Calculated properties

We ran DFT (LDA) on MnFePdNi9 (space group Amm2) and found that its net moment is 0.92 μB/atom.

We ran DFT (r2SCAN) on Mn5SbCo2O12 (space group C2/m) and found that its net moment is 1.20 μB/atom.

When Cs2NaFeF6 (space group Fm-3m) (under biaxial strain of -4.5% in the (001) plane) is calculated with DFT (PBE), the net moment is 0.50 μB/atom.

In the lab, unstrained SrCoO3 (cubic perovskite, Pm-3m) shows a saturation moment per atom of 0.5 μB. We ran hybrid DFT (HSE06) on perovskite SrCoO3 (under biaxial strain of -2.4% in the (001) plane) and found that its net moment is 0.41 μB/atom.

When V4Co7Ge6 (space group Im-3m) is calculated with WC, the net moment is 0.29 μB/atom.

As measured, unstrained EuZn2Ge2 (I4/mmm) has a saturation moment per atom of 1.32 μB (powder, in a saturating field, 2 K, magnetization at 5.5 T). We ran DFT (PBEsol) on EuZn2Ge2 (space group P4/nmm) (+3% biaxial strain in the (110) plane) and found that its net moment is 1.38 μB/atom.

We ran DFT (PBEsol) on AuCo4In3 (space group P-6m2) (P = 2.5 GPa) and found that its net moment is 0.84 μB/atom.

In experiments on LaCo2P2 (I4/mmm), the saturation moment per atom is 0.156 μB (tetragonal, magnetic measurement). When ThCr2Si2-type LaCo2P2 is calculated with DFT (LDA), the net moment is 0.00 μB/atom.

When Pt3Fe2Ni (space group Pmm2) is calculated with DFT (r2SCAN), the net moment is 1.32 μB/atom.

We ran PBE+U on CuCdVF6 (space group P-31c) and found that its net moment is 0.22 μB/atom.

Experimentally, CrTe (P63/mmc) has a saturation moment per atom of 1.2 μB. When NiAs-type CrTe (space group P63/mmc) is calculated with hybrid DFT (HSE06), the net moment is 1.99 μB/atom.

We ran revPBE on Ba2MnHgS4 (space group P4/mmm) (+3% shear strain between [100] and [001]) and found that its net moment is 0.53 μB/atom.